AM05 run on D019 Ti3Ga, uniaxial [11-20] strain of -0.75% finished: energy relative to the unstrained structure = 0.278 meV atom⁻¹, uniaxial tensile stress (negative in compression) = -0.892 GPa
rev-vdW-DF2 run on beta-SnS [Cmcm, orthorhombic] finished: ΔEf = -0.6 eV/atom; vs expt.: SnS (Pnma): formation enthalpy = -100 kJ/mol (298 K)
LDA run on PbBr2 [Cmce, orthorhombic], under biaxial strain of +3% in the (001) plane finished: average volume per atom = 34 A^3/atom; vs expt.: unstrained PbBr2 (Pnma): volume = 30.32 Å³/atom (diffraction)
HSE06 run on YSc2In2N5 [Imm2, orthorhombic] finished: calculated minimum vertical band gap = 2.065 eV